{"formula": "CoAl₂", "sg": "#164", "xc": "SevenNet-l3i5 (machine-learned potential)", "E_f [eV per atom]": -0.2}
{"formula": "In₃GaSbBi₃", "sg": "#25", "xc": "LDA", "remark": "doubtful: it includes the strain energy of another functional's geometry", "E_f [eV per atom]": 0.0}
{"formula": "Mg₂TiSn₃O₁₀", "sg": "#8", "xc": "SevenNet-l3i5 (machine-learned potential)", "E_f [eV per atom]": -2.1}
{"formula": "CaGa₂", "sg": "#194", "xc": "revPBE", "remark": "doubtful: it includes the strain energy of another functional's geometry", "E_f [eV per atom]": -0.5, "measured": "formation enthalpy -116 kJ/mol (give or take 0.05, at 298 K, by liquid-gallium solution calorimetry)"}
{"formula": "InAlSe₃", "sg": "#9", "xc": "RPBE+D3", "E_f [eV per atom]": -0.7}
{"formula": "CoCu2S4", "sg": "Imma", "xc": "LDA", "remark": "doubtful: it includes the strain energy of another functional's geometry", "E_f [eV per atom]": -0.4}
{"formula": "HfSnSO3", "sg": "Cm", "xc": "SevenNet-l3i5 (machine-learned potential)", "E_f [eV per atom]": -2.0}
{"formula": "Sc2In2AlGa3O12", "sg": "R3", "xc": "SevenNet-0 (machine-learned potential)", "E_f [eV per atom]": -2.3}
{"formula": "Nb₃As", "sg": "#223", "xc": "GGA-PBEsol", "E_f [eV per atom]": -0.4}
{"formula": "Zr2TiNb3", "sg": "P-6m2", "xc": "GGA-PBEsol", "E_f [eV per atom]": 0.2}
{"formula": "TaNb₂AsP₂", "sg": "#8", "xc": "GGA-PBEsol", "E_f [eV per atom]": -0.9}
{"formula": "Sn₃SeTe₂", "sg": "#12", "xc": "TPSS", "remark": "doubtful: it includes the strain energy of another functional's geometry", "E_f [eV per atom]": -0.4}
{"formula": "alpha-tin monoxide", "xc": "r2SCAN+rVV10", "remark": "doubtful: it includes the strain energy of another functional's geometry", "E_f [eV per atom]": -1.5, "measured": "formation enthalpy -68.4 kcal/mol (single crystal, 298 K)"}
{"formula": "ordered Si₂.₅Ge₀.₅N₄", "sg": "#6", "xc": "GGA-PBE", "E_f [eV per atom]": -0.9}
{"formula": "orthorhombic nickel germanide", "xc": "GGA-PBEsol", "remark": "doubtful: it includes the strain energy of another functional's geometry", "E_f [eV per atom]": -0.3}
{"formula": "SnGeSi₄O₁₂", "sg": "#5", "xc": "WC", "remark": "doubtful: it includes the strain energy of another functional's geometry", "E_f [eV per atom]": -2.4}
{"formula": "MgZnHF₃", "sg": "#63", "xc": "GGA-PBE", "remark": "doubtful: it includes the strain energy of another functional's geometry", "E_f [eV per atom]": -2.3}
{"formula": "In2TeSe", "case": "sheet", "xc": "GGA-PBE", "remark": "doubtful: it includes the strain energy of another functional's geometry", "E_f [eV per atom]": -0.4}
{"formula": "Bi3Sb3Se2STe6", "sg": "Cm", "xc": "LDA", "E_f [eV per atom]": -0.3}
{"formula": "WTiO₄", "sg": "#51", "xc": "WC", "E_f [eV per atom]": -2.5}
{"formula": "ordered Zr₀.₅Ti₀.₅N", "sg": "#166", "xc": "PET-OMat-S (machine-learned potential)", "E_f [eV per atom]": -1.8}
{"formula": "Ir2Se3", "sg": "Pbcn", "xc": "GGA-PBEsol", "E_f [eV per atom]": -0.3}
{"formula": "Zn₂NCl", "sg": "#160", "case": "free-standing 2D crystal, layer number N = 1", "xc": "PBE+D3(BJ)", "E_f [eV per atom]": -0.3}
{"formula": "Cu2WS2Se2", "sg": "Cmm2", "xc": "PBE+D3(BJ)", "E_f [eV per atom]": -0.3}
{"formula": "In₂SbGa₆Al₃P₁₂", "sg": "#5", "xc": "GGA-PBEsol", "E_f [eV per atom]": -0.3}
{"formula": "3R-tantalum disulfide", "case": "free-standing 2D crystal, layer number N = 1", "xc": "PBE+D3(BJ)", "E_f [eV per atom]": -1.1}
{"formula": "SnGeSeTe", "sg": "#6", "xc": "rVV10", "E_f [eV per atom]": -0.3}
{"formula": "Cd₂AsPSe₆", "sg": "#146", "xc": "optB88-vdW", "E_f [eV per atom]": -0.2}
{"formula": "Hf₄CN₃", "sg": "#221", "xc": "r²SCAN", "remark": "doubtful: it includes the strain energy of another functional's geometry", "E_f [eV per atom]": -1.8}
{"formula": "CoNiAs₂", "sg": "#58", "xc": "SevenNet-0 (machine-learned potential)", "E_f [eV per atom]": -0.3}
{"formula": "Ti3Mo3Ga4", "sg": "Amm2", "xc": "LAK", "remark": "doubtful: it includes the strain energy of another functional's geometry", "E_f [eV per atom]": -0.3}
{"formula": "ordered GeTe₀.₂₅S₀.₇₅", "sg": "#221", "xc": "RPBE", "E_f [eV per atom]": 0.0}